With DFT (r2SCAN), we obtain for orthorhombic Cr₃AlS₆ (Pna2₁) a max. atomic moment of 2.79 μB, a magnetic polarization J of 0.58 T and an energy by which FM order is favored over the best competing order of 16 meV per magnetic atom.
Calculations on hexagonal Ga₂Ru₃Ce (P6/mmm) with DFT (r2SCAN) yield a magnetic moment per atom of 0.2 μB per atom.
With DFT (r2SCAN), we obtain for GdMg4Pd3Ag2 (P2/m) a formation energy from the elements of -0.5 eV atom⁻¹.
With DFT (r2SCAN), we obtain for orthorhombic Pd₄CoSr (Cmmm) a formation energy from the elements of -0.3 eV atom⁻¹.
With DFT (r2SCAN), we obtain for double perovskite UMgSr₂O₆ a ρ_calc of 6.42 g/cm^3, an E_hull (compound itself excluded from the hull) of 9 meV atom⁻¹ and an E_coh per atom of 6.09 eV atom⁻¹.
With DFT (r2SCAN), we obtain for cubic Co₂₃Lu₆ (Fm3̄m) a ρ_calc of 10.16 g/cm^3, an E_hull (compound itself excluded from the hull) of -20 meV atom⁻¹, an E_coh per atom of 4.80 eV atom⁻¹ and a density of states at the Fermi level of 0.71 per eV per atom.
With DFT (r2SCAN), we obtain for orthorhombic Pt₄La₃Ge₄ (Immm) a mean atomic volume of 22 Å³ per atom.
With DFT (r2SCAN), we obtain for Ba3Al5 (R-3m) a mean atomic volume of 29 Å³ per atom.
Calculations on rhombohedral Be₂BO₃F (R3̄c) with DFT (r2SCAN) yield a ρ_calc of 2.24 g/cm^3, an E_hull (compound itself excluded from the hull) of -73 meV atom⁻¹ and an E_coh per atom of 6.32 eV atom⁻¹.
Calculations on triclinic Na₃KSiO₄ (P1̄) with DFT (r2SCAN) yield a formation energy from the elements of -2.3 eV atom⁻¹.
Calculations on monoclinic TiNiLa₂O₆ (P2₁/c) with DFT-PBE yield a magnetic moment per atom of 0.0 μB per atom.
Calculations on orthorhombic barium disilicate (Cmc2₁) with DFT-PBE yield a ρ_calc of 3.44 g/cm^3 and an E_coh per atom of 6.18 eV atom⁻¹. Experiment gives BaSi2O5 (sanbornite (β, orthorhombic), Pnma) a density of 3.7 g/cm³.
Calculations on monoclinic Hg₂CuKI₆ (C2) with r2SCAN+rVV10 yield a formation energy from the elements of -0.5 eV atom⁻¹.
Calculations on monoclinic copper silver selenide (C2/m) with r2SCAN+rVV10 yield a mean atomic volume of 19 Å³ per atom. In experiments on AgCuSe (Pmmn), the volume is 17.57 Å³/atom (diffraction).
Calculations on tetragonal Mn₂CsAsPo (I4mm) with DFT (r2SCAN) yield a max. atomic moment of 4.12 μB, a magnetic polarization J of 0.00 T and an energy by which FM order is favored over the best competing order of -313 meV per magnetic atom.
With r2SCAN+rVV10, we obtain for tetragonal InAcTl₂Te₄ (I4̄2m) a mean atomic volume of 33 Å³ per atom.